crystal & symmetry & system & theory & remark & result & experimental value \\
\hline
2H-silicon carbide & - & -0.8% [1-100] uniaxial strain & GFN1-xTB (tight binding) & - & calculated smallest direct gap 4.189 eV & unstrained SiC (3C, F-43m): smallest direct gap 6.0 eV (298 K) \\
InK3Br4 & No. 139 & (001) plane strained biaxially by +3.6%, remaining dimensions unchanged & evGW@r2SCAN & - & calculated smallest direct gap 5.168 eV & - \\
ZnHg3SeTe3 & R3m & - & B3PW91 & - & calculated smallest direct gap 0.734 eV & - \\
YAlO3 & P3m1 & -1% biaxial strain in the (0001) plane & hybrid DFT (HSE06) & - & calculated smallest direct gap 4.789 eV & - \\
CdLiSeCl & No. 160 & - & hybrid DFT (HSE06) & - & calculated smallest direct gap 2.546 eV & - \\
TlAsTe2 & No. 160 & - & vdW-DF3-opt1 & - & calculated smallest direct gap 0.454 eV & - \\
TlRbS & No. 156 & - & DD-r2SCANH & - & calculated smallest direct gap 2.734 eV & - \\
AlB5P5As & No. 6 & - & hybrid DFT (HSE06) & - & calculated smallest direct gap 0.730 eV & - \\
WSnCu6Se4S4 & No. 44 & (010)-plane biaxial strain: +0.8% & r2SCAN+SOC & - & calculated smallest direct gap 0.485 eV & - \\
Al3InCd2O8 & No. 166 & cell parameters taken from Zn2InAl3O8 & evGW0@r2SCAN & - & calculated smallest direct gap 4.866 eV & - \\
rhombohedral lanthanum gallate & - & - & TASK & - & calculated smallest direct gap 5.589 eV & LaGaO3 (orthorhombic perovskite, Pnma): band gap 4.4 eV \\
strontium aluminate (SrAl2O4) & No. 62 & - & r2SCAN+D3(BJ) & - & calculated smallest direct gap 5.191 eV & SrAl2O4 (P21): band gap 6.5 eV \\
BiSbOS2 & No. 129 & - & HSE06+D3(BJ) & - & calculated smallest direct gap 0.539 eV & - \\
Ga3BP4 & No. 115 & - & rSCAN & - & calculated smallest direct gap 0.900 eV & - \\
Hg3GeSe4 & No. 5 & - & HSE06+D3(BJ) & - & calculated smallest direct gap 2.334 eV; hole effective mass (harmonic mean over directions) 0.878 mₑ; Voigt–Reuss–Hill shear modulus 8.51 GPa; E_VRH 22.52 GPa; ν_H 0.323 & - \\
pyrite-type platinum diantimonide & - & - & LAK & doubtful: the gap is so narrow that the bands may be crossed or inverted & calculated smallest direct gap 0.303 eV & smallest direct gap 0.4 eV \\
ordered ZnSe0.5Te0.5 & No. 156 & - & RS-DDH & - & calculated smallest direct gap 1.459 eV & ZnSe0.5Te0.5 (alloy, F-43m): band gap 2.3 eV \\
cadmium metaborate (CdB2O4) & No. 66 & -0.8% [100] uniaxial strain & hybrid DFT (HSE06) & - & calculated smallest direct gap 4.903 eV & - \\
Ga3AsSb2 & No. 119 & - & HISS & - & calculated smallest direct gap 0.939 eV & - \\
MgZnK2F6 & Fm-3m & on the lattice of MgZnTl2F6 & hybrid DFT (HSE06) & - & calculated smallest direct gap 7.744 eV & - \\
AlSCl & No. 11 & - & HSE06+D3 & - & calculated smallest direct gap 5.226 eV & - \\
KCl2 & No. 139 & - & r2SCAN+D4 & - & calculated smallest direct gap 2.858 eV & - \\
ordered Ba0.5Ca0.5Te & No. 160 & cell parameters taken from BaSrTe2 & B3LYP & - & calculated smallest direct gap 3.240 eV & - \\
ScNaS2 & No. 166 & cell parameters taken from NaAlS2 & hybrid DFT (HSE06) & - & calculated smallest direct gap 3.476 eV & - \\
Bi4SOSe2Cl4 & No. 8 & - & HSE06+D3(BJ) & - & calculated smallest direct gap 2.280 eV & - \\
AsSeCl & No. 11 & - & HSE06+D3(BJ) & - & calculated smallest direct gap 1.428 eV; hole effective mass (harmonic mean over directions) 1.052 mₑ; Voigt–Reuss–Hill shear modulus 12.18 GPa; E_VRH 31.60 GPa; ν_H 0.297 & - \\
Al2Ga3InN6 & No. 25 & - & DFT (r2SCAN) & - & calculated smallest direct gap 1.875 eV & - \\
Zn2Pb3Se5 & No. 160 & - & DD-RSH-CAM & - & calculated smallest direct gap 1.361 eV & - \\
Al2InP2N & No. 119 & - & hybrid DFT (HSE06) & - & calculated smallest direct gap 1.116 eV & - \\
HfLu2O5 & No. 15 & - & DD-RSH-CAM & - & calculated smallest direct gap 7.734 eV & - \\
AlGa3PAs3 & No. 38 & (001)-plane biaxial strain: -0.75% & DFT (PBEsol) & - & calculated smallest direct gap 0.897 eV & - \\
Au2ThCs2Te4 & No. 12 & - & r2SCAN50 & - & calculated smallest direct gap 3.432 eV & - \\